Simulation summary

1. SrTl2SnCl6 [R3], Br substituting for Cl (site 2 of 2), 1 in 18: HSE06 lattice constant a 7.817 Å, lattice constant c 19.45 Å, mean distance from the doped site to its 4 nearest neighbours 3.189 Å, change in volume per atom 0.709 %
2. In₃Ni₂ [P-3m1, no. 164], Bi incorporated on the In sublattice (BiIn) (11-fold site), 1 in 18: r²SCAN lattice constant a 4.398 Å, lattice constant c 5.314 Å, mean distance from the doped site to its 11 nearest neighbours 2.966 Å, change in volume per atom 1.193 %
3. In₂LaMg₆ [P4/mmm, no. 123]: r²SCAN lattice constant a 4.638 Å, lattice constant c 10.40 Å
4. Pd7ZnSb2As2 [C2/m], Ga substituting for Zn, 1 in 4: PBEsol lattice constant a 5.438 Å, lattice constant b 5.436 Å, lattice constant c 15.17 Å, mean distance from the doped site to its 12 nearest neighbours 2.738 Å, change in volume per atom 0.045 %
5. Cu₅Rh [R32, no. 155]: r²SCAN lattice constant a 4.434 Å, lattice constant c 12.65 Å
6. AlV₅ [C2/m, no. 12], Nb incorporated on the vanadium sublattice (Nb_V) (site 1 of 3), 1 in 20: r²SCAN lattice constant a 4.352 Å, lattice constant b 12.41 Å, lattice constant c 3.068 Å, mean distance from the doped site to its 8 nearest neighbours 2.663 Å, change in volume per atom 1.756 %
7. Hg₃SSe₂ [Cm, no. 8]: r²SCAN lattice constant a 7.459 Å, lattice constant b 12.93 Å, lattice constant c 7.057 Å
8. EuI₄La [C2/c, no. 15]: PBEsol lattice constant a 10.04 Å, lattice constant b 14.48 Å, lattice constant c 7.450 Å; vs measured: b = 14.791 Å (single crystal, 293 K, single-crystal X-ray diffraction, on the paper's own axes)
9. AsBi₃Sc₈Te₄ [R-3m, no. 166], S incorporated on the Te sublattice (STe) (site 1 of 2), 1 in 8: r²SCAN lattice constant a 8.288 Å, lattice constant c 20.25 Å, mean distance from the doped site to its 6 nearest neighbours 2.919 Å, change in volume per atom -1.751 %
10. BiO₆Pb₂Sc [P2₁/c, no. 14]: PBEsol lattice constant a 5.801 Å, lattice constant b 5.835 Å, lattice constant c 10.06 Å
11. HfS₃ [P2₁/m, no. 11], Ga incorporated on the S sublattice (GaS) (site 2 of 3), 1 in 24: r²SCAN+D3(BJ) lattice constant a 5.031 Å, lattice constant b 3.585 Å, lattice constant c 9.281 Å, mean distance from the doped site to its nearest neighbour 2.536 Å, change in volume per atom 0.785 %
12. C54-Si₂Ti, Gd incorporated on the Ti sublattice (GdTi), 1 in 12: PBEsol lattice constant a 4.808 Å, lattice constant b 8.253 Å, lattice constant c 8.601 Å, mean distance from the doped site to its 10 nearest neighbours 2.782 Å, change in volume per atom 3.169 %
13. Ge3Si2C3 [Fmm2]: r²SCAN lattice constant a 6.696 Å, lattice constant b 6.782 Å, lattice constant c 9.425 Å, density 4.813 g/cm³, mean distance to the nearest neighbour 1.993 Å, mean distance from Si to its 3 nearest neighbours 1.948 Å
14. BiSb₄Sc₅ [Immm, no. 71], Sn incorporated on the Sb sublattice (SnSb) (site 2 of 2), 12.5% Sn: r²SCAN lattice constant a 4.173 Å, lattice constant b 5.909 Å, lattice constant c 20.93 Å, mean distance from the doped site to its 6 nearest neighbours 2.936 Å, change in volume per atom 0.075 %
15. NbAs2 [C2/m]: r²SCAN lattice constant a 9.373 Å, lattice constant b 3.418 Å, lattice constant c 7.839 Å, β of the conventional cell 119.5 °; vs measured: a = 9.402, b = 3.395, c = 7.821 Å (powder X-ray diffraction, on the paper's own axes)
16. Co₃Ti₄W [P4/mmm, no. 123]: r²SCAN lattice constant a 3.034 Å, lattice constant c 11.88 Å
17. CoFe₅Ni₄ [P4/mmm, no. 123], Li incorporated on the Ni sublattice (LiNi) (site 2 of 2), 25% Li: PBEsol lattice constant a 2.457 Å, lattice constant c 18.41 Å, mean distance from the doped site to its 12 nearest neighbours 2.649 Å, change in volume per atom 3.254 %
18. FeMn₆W [Amm2, no. 38]: PBEsol (remark: doubtful) lattice constant a 3.884 Å, lattice constant b 5.982 Å, lattice constant c 7.816 Å, density 10.41 g/cm³, mean distance to the nearest neighbour 2.412 Å, mean distance from Fe to its 14 nearest neighbours 2.622 Å
19. Pd₆ScTi [P4/mmm, no. 123]: r²SCAN lattice constant a 3.932 Å, lattice constant c 7.867 Å
20. ordered PbS₀.₇₅Se₀.₂₅ [Fmm2, no. 42], Bi incorporated on the Pb sublattice (BiPb) (next to 5 S and 1 Se), 1 in 16: PBEsol lattice constant a 8.377 Å, lattice constant b 11.89 Å, lattice constant c 8.466 Å, mean distance from the doped site to its 6 nearest neighbours 2.887 Å, change in volume per atom -0.178 %
21. B₄Sc [P4/mbm, no. 127]: r²SCAN lattice constant a 6.933 Å, lattice constant c 3.904 Å, density 3.122 g/cm³, mean distance to the nearest neighbour 1.848 Å, shortest distance between two atoms 1.577 Å
22. Sc5ZrRu6 [C2/m], Ti substituting for Sc (site 3 of 3), 1 in 10: r²SCAN lattice constant a 7.816 Å, lattice constant b 13.54 Å, lattice constant c 4.520 Å, mean distance from the doped site to its 8 nearest neighbours 2.710 Å, change in volume per atom -1.023 %
23. In₃La₃NiPt₂ [P-62m, no. 189]: r²SCAN lattice constant a 7.687 Å, lattice constant c 4.124 Å, density 9.520 g/cm³, mean distance to the nearest neighbour 2.920 Å, mean distance from Ni to its 6 nearest neighbours 2.738 Å
24. InMg₂NbRh₄ [P4/mmm, no. 123], Ni incorporated on the Rh sublattice (NiRh), 1 in 16: r²SCAN lattice constant a 4.377 Å, lattice constant c 6.404 Å, mean distance from the doped site to its 14 nearest neighbours 2.877 Å, change in volume per atom -0.384 %